Crystal, Symmetry, Case, Method, Result, measured
Ga2Al2AsSb3, "P3m1, #156", -, r2SCAN, electronic density of states near the Fermi level (within about 0.4 eV) 0.038 states/eV per atom, -
NaMoO2 (sodium molybdenum oxide), "P-1, #2", "neutral Mo-on-Na antisite defect (site 2 of 2), 32-atom cell", r²SCAN+D3(BJ), calculated maximum gap around the Fermi energy 0.703 eV; calculated energy gap between occupied and unoccupied states 0.000 eV, -
BeZn2Te2Se, "Cm, #8", -, HSE06, bulk elastic modulus 55 GPa, -
rutile TiO2, P42/mnm, -, r2SCAN, volume 10.4 A^3/atom, volume 10.41 Å³/atom (diffraction)